Computed values

| Formula | Symmetry | Case | Theory | Remark | Result | measured |
|---|---|---|---|---|---|---|
| Ir2Pt | - | slab model of the (010) surface, about 12 Å thick, with Co for the outermost Ir | r²SCAN | doubtful | WF 4.96 eV | - |
| NiZn3Zr4 | P4/mmm | Hg_{Zn} (site 2 of 2), 1 in 12 | vdW-DF2 | doubtful: it includes the strain energy of another functional's geometry | energy of substitution 1.08 eV | - |
| α-quartz germanium(IV) oxide | - | Cd_{Ge}, 1 in 9 | r²SCAN | - | energy of substitution 6.68 eV | - |
| AsCdHK2 | P2_1/m | - | HSE | - | a 7.367 Å; length of lattice vector b 4.551 Å; c-axis length 8.110 Å | - |
| YPd2Au8 | C2/m | (100) surface, 7.2 Å film | r²SCAN+rVV10+SOC | - | theoretical band-gap energy 0.00 eV | - |
| Mn2B (dimanganese boride) | I4/mcm | (1 0 1) surface plane, 6.3 Å film | GGA-PBEsol | doubtful | theoretical band-gap energy 0.00 eV | bulk Mn2B (phase not stated): band gap = 0 eV (a metal, no gap) |
| AgTl3Te2 | P21/c | neutral Tl-on-Ag antisite, 24-atom cell, from the pure elements | GGA-PBEsol | - | formation energy E_f 0.29 eV | - |
| Ba3BiNa3Sb2 | P-62m | - | HSE | - | theoretical band-gap energy 1.26 eV | - |
| Ge3Sc4 | I-43d | - | GGA-PBEsol | - | Poisson's ratio (Voigt–Reuss–Hill average) 0.243 | - |
| BNiRh2Y | P2/m | O_{B}, 1 in 6 | r²SCAN | - | energy of substitution 1.55 eV | - |
| AlSe4Ta | P2/m | - | r²SCAN+D3(BJ) | - | electronic DOS in a window of about ±0.4 eV centered on the Fermi energy 0.169 states/eV per atom | - |
| wurtzite-stannite Cu2MgS4Si | - | - | HSE | - | theoretical widest band gap in the vicinity of the Fermi level 3.071 eV; theoretical HOMO-LUMO energy gap ΔEHL 3.071 eV | band gap = 3.2 eV (powder, UV/Vis/NIR diffuse reflectance) |
| Co2Fe | C2/m | (0 0 1) surface plane, 4.0 Å film | EAM (force field) | - | surface energy σ 1.88 J m-2 | - |
| chalcopyrite silver thioaluminate | - | - | GGA-PBEsol | - | elastic stiffness c44 25.50 GPa; Poisson's ratio (Voigt–Reuss–Hill average) 0.371; longitudinal acoustic velocity (polycrystalline average) 5.073 km/s; S-wave velocity of the polycrystalline material 2.299 km/s; elastic-constant Debye temperature TD 281.2 K | - |
| GeIrTi | P-6m2 | neutral C_{i}, 36-atom cell, from the pure elements | N12 | doubtful: it includes the strain energy of another functional's geometry | formation energy E_f 1.58 eV | - |
| AsHfOs | P-62m | - | optB88-vdW | doubtful: it includes the strain energy of another functional's geometry | ΔHf -0.46 eV per atom | - |
| Cd2Si2PAs3 | C2 | Se substituting for P, 1 in 4 | r²SCAN+rVV10 | - | energy of substitution 0.78 eV | - |
| AsCuSe | Pnma | (1 0 0) surface plane, 17.4 Å film | optB88-vdW | doubtful: it includes the strain energy of another functional's geometry | surface energy σ 0.53 J m-2 | - |
| GeSe4Sn3 | Pmn2_1 | - | revTPSS | - | theoretical widest band gap in the vicinity of the Fermi level 0.495 eV; theoretical HOMO-LUMO energy gap ΔEHL 0.495 eV | - |
| CaCoGe2Ni | I-4m2 | neutral V_{Co}, 25-atom cell | r²SCAN | - | average outward displacement of the defect's nearest neighbors -0.132 Å; greatest distance moved by any host atom 0.156 Å | - |
| La6NiSn2 | Fm-3m | - | PET-OMat-S (machine-learned potential) | - | ΔHf -0.44 eV per atom | - |
| Br3CsIn | P-1 | S_{Br} (site 1 of 3), 1 in 18 | GGA-PBEsol | - | cell spin magnetic moment 1 μB; maximum local spin moment 0.260 μB | - |
| As4In7N2P | Imm2 | Sn_{In} (site 1 of 7), 14.3% Sn | r²SCAN | - | a 4.059 Å; length of lattice vector b 4.161 Å; c-axis length 39.77 Å; average of the 2 shortest interatomic distances from the doping site 2.248 Å; volume change per atom 0.895 % | - |
| SrCaGa4O8 | Imm2 | - | r²SCAN | - | theoretical widest band gap in the vicinity of the Fermi level 3.666 eV; theoretical HOMO-LUMO energy gap ΔEHL 3.666 eV | - |